Mg3ZnO4 (No. 47), -2% uniaxial deformation along [100]; PBEsol; unit-cell parameter a: 2.933 Å; cell length b: 4.252 Å; unit-cell edge length c: 5.987 Å; mass density: 4.499 g/cm³; average distance from each atom to its closest neighbor: 2.089 Å; minimum distance from Zn to its nearest neighbors: 2.120 Å
1T-SnSe2 (No. 164), -1.2% (0001) biaxial strain; PBE+D3(BJ); unit-cell parameter a: 3.789 Å; unit-cell edge length c: 6.076 Å; mass density: 6.082 g/cm³; average distance from each atom to its closest neighbor: 2.714 Å; minimum distance from Sn to its nearest neighbors: 2.714 Å; maximum first-shell Sn–neighbour separation r_max: 2.714 Å; vs experiment: unstrained SnSe2 (P-3m1): a = 3.811, c = 6.137 Å (powder X-ray diffraction); unstrained SnSe2 (trigonal, P-3m1): density = 6.01 g/cm³
TaNbN2 (No. 187); PBE; unit-cell parameter a: 2.953 Å; unit-cell edge length c: 5.777 Å; mass density: 11.49 g/cm³; average distance from each atom to its closest neighbor: 2.233 Å; minimum distance from N to its nearest neighbors: 2.232 Å; maximum first-shell N–neighbour separation r_max: 2.236 Å
NbWTe4 (No. 187); rev-vdW-DF2; unit-cell parameter a: 3.616 Å; unit-cell edge length c: 13.95 Å; mass density: 8.276 g/cm³; average distance from each atom to its closest neighbor: 2.777 Å
W2S3Se (Pmn21); PBE+D3(BJ); unit-cell parameter a: 3.184 Å; cell length b: 12.35 Å; unit-cell edge length c: 5.509 Å; mass density: 8.318 g/cm³; average distance from each atom to its closest neighbor: 2.428 Å
Si2GeSn (No. 156), +1.5% uniaxial deformation along [11-20]; LDA; unit-cell parameter a: 4.034 Å; unit-cell edge length c: 13.31 Å; mass density: 4.338 g/cm³; average distance from each atom to its closest neighbor: 2.426 Å; minimum distance from Ge to its nearest neighbors: 2.371 Å; maximum first-shell Ge–neighbour separation r_max: 2.630 Å
LaPt3B (No. 221), under 4 GPa; PBE; unit-cell parameter a: 4.393 Å; mass density: 14.40 g/cm³; average distance from each atom to its closest neighbor: 2.378 Å; ⟨dNN⟩ (Pt site, 2-fold coordination): 2.196 Å
Cs2Pb2ClBr5 (Fmm2), -0.8% biaxial strain in the (010) plane; PBEsol; unit-cell parameter a: 11.08 Å; cell length b: 11.95 Å; unit-cell edge length c: 11.39 Å; mass density: 4.912 g/cm³; average distance from each atom to its closest neighbor: 3.027 Å; minimum distance from Br to its nearest neighbors: 2.947 Å